| Compound | Symmetry | Case | Method | Remark | Result | experimental value |
|---|---|---|---|---|---|---|
| WC-type VN | P6̄m2 | - | HSE06 hybrid DFT | - | calculated band gap 0.00 eV | VN (NaCl type, Fm-3m): band gap 0 eV (a metal, no gap) |
| SrAl2O4 | C2 | -1.5% biaxial strain in the (010) plane | r2SCAN meta-GGA | without LO-TO splitting | top optical phonon 932 cm⁻¹ | - |
| PtGe2 | Pnnm | +3.6% uniaxial strain along [001] | r2SCAN meta-GGA | - | lowest optical phonon at the zone centre (negative if imaginary) 81.08 cm⁻¹ | - |
| tetragonal Al₂MgGeN₄ | I4̄2m | - | r2SCAN meta-GGA | - | lattice constant a 4.501 Å; lattice constant c 8.716 Å; density 3.891 g/cm³; mean distance to the nearest neighbour 1.900 Å | - |
| Li2SiSe3 | Cc | - | DFT (PBEsol) | doubtful | mean electron mass 0.37 electron masses | - |
| orthorhombic intermetallic Zr₄NiCu | Cmmm | fixed Zr₄PdCu cell | r2SCAN meta-GGA | - | lowest optical phonon at the zone centre (negative if imaginary) 34.06 cm⁻¹ | - |
| Ba4Ge3O10 | I4/mmm | -1.5% uniaxial strain along [110] | rigid-ion Morse (force field) | - | volume 13.0 Å³ per atom | - |
| In2GaTe3 | P-3m1 | +2% biaxial strain in the (0001) plane | optB86b-vdW | - | density of states within about 0.2 eV of the Fermi level 0.407 states/eV per atom | - |
| orthorhombic Sb₂Se₃ | - | -2% [001] uniaxial strain | B3PW91 | - | calculated smallest direct gap 1.901 eV | unstrained Sb2Se3 (Pnma): smallest direct gap 1.22 eV |
| tetragonal yttrium lutetium hydride (YLuH₄) | P4/nmm | (2,2) superlattice | DFT (PBEsol) | - | resistivity from phonons at 300 K (in the basal plane) 12.39 μΩ cm; resistivity from phonons at 300 K (along c) 12.51 μΩ cm; electron-phonon coupling constant λ 0.250; electrons' mean free path at 300 K 11.74 nm | - |
| trigonal Ti₂Sr₃GeO₉ | P3̄m1 | - | MACE-MPA-0 (machine-learned potential) | - | energy of formation -3.00 eV per atom | - |
| tetragonal barium silver gallium sulfide (BaAg₂GaS₄) | I4̄2m | - | MACE-MPA-0 (machine-learned potential) | - | energy of formation -0.81 eV per atom | - |
| Ge2Si7C | R3m | - | HSEsol | - | calculated band gap 0.00 eV | - |
| monoclinic AuPS₂ | Cm | - | DFT-LDA | - | energy of formation -0.20 eV per atom | - |
| trigonal Mg₂SeTe | P3m1 | (0001) plane strained biaxially by -1% | GW (G₀W₀@PBEsol) | - | calculated band gap 3.00 eV | - |
| NiAs-type SnIr | - | - | r2SCAN meta-GGA | - | volume 19.4 Å³ per atom | volume 19.05 Å³/atom (diffraction) |
| orthorhombic silver tin selenide (Ag₂SnSe₃) | Imm2 | - | MS-B86bl | - | density of states within about 0.2 eV of the Fermi level 0.092 states/eV per atom | - |
| trigonal francium silver sulfide (FrAg₃S₂) | P3̄m1 | - | PET-MAD-S 1.6 (machine-learned potential) | doubtful: it relaxed to a cell whose proportions differ from the given one's by over 8% | energy of formation -0.50 eV per atom | - |
| TiFeTe | F-43m | - | PET-OMAD-S (machine-learned potential) | - | bulk modulus 199 GPa | - |
| trigonal magnesium cadmium sulfide (MgCdS₂) | P3m1 | -2% [11̄00] uniaxial strain | DFT (PBEsol) | - | volume 23.5 Å³ per atom | - |
| orthorhombic Au₄Tl₄Se₂TeS | Imm2 | - | HSE06 hybrid DFT | - | density 8.563 g/cm³; mean distance to the nearest neighbour 2.668 Å; lattice constant a 6.706 Å; lattice constant b 14.34 Å; lattice constant c 7.754 Å; mean distance from the Tl site to its first shell of neighbours 3.682 Å | - |
| Ga2At3 | I41/amd | +1.5% biaxial strain in the (110) plane, other dimensions held | r2SCAN meta-GGA | doubtful | density of states within about 0.2 eV of the Fermi level 0.141 states/eV per atom | - |
| monoclinic CaAs₂O₆ | C2/m | - | optPBE-vdW | - | lowest optical phonon at the zone centre (negative if imaginary) -156.2 cm⁻¹ | - |
| monoclinic aluminum scandium oxide (AlScO₃) | P2₁/m | - | r²SCAN+rVV10 | doubtful | hole mass (harmonic mean over directions) 1.780 m_e | - |
| orthorhombic intermetallic Mn₂Co₃Al | Cmmm | - | HSE06 hybrid DFT | doubtful | lowest optical phonon at the zone centre (negative if imaginary) 59.00 cm⁻¹ | - |
| monoclinic intermetallic Sc₃HfZr₂Ni₆ | C2/m | - | PET-MAD-S 1.6 (machine-learned potential) | - | lowest optical phonon at the zone centre (negative if imaginary) 10.64 cm⁻¹ | - |
| trigonal Sn₆SSeTe₄ | P3m1 | - | HLE17 | - | hole mass (harmonic mean over directions) 0.252 m_e | - |
| Sr4Cu2N | I4/mmm | - | PET-OMat-S (machine-learned potential) | - | energy of formation -0.16 eV per atom | - |
| rhombohedral Bi₂AsS | R3̄m | - | PET-MAD-S 1.6 (machine-learned potential) | doubtful: it relaxed to a cell whose proportions differ from the given one's by over 8% | volume 26.4 Å³ per atom | - |
| tetragonal In₅As₄Sb | I4̄m2 | +2.4% [001] uniaxial strain | HISS+SOC | - | volume 29.3 Å³ per atom | - |
| tetragonal magnesium cadmium mercury selenide (MgCd₂HgSe₄) | I4̄2m | - | r2SCAN meta-GGA | - | mean electron mass 0.11 electron masses | - |
| tetragonal intermetallic BaAuZn₂Sn | I4mm | - | vdW-DF3-opt1 | doubtful: it includes the strain energy of another functional's geometry | energy of formation -0.48 eV per atom | - |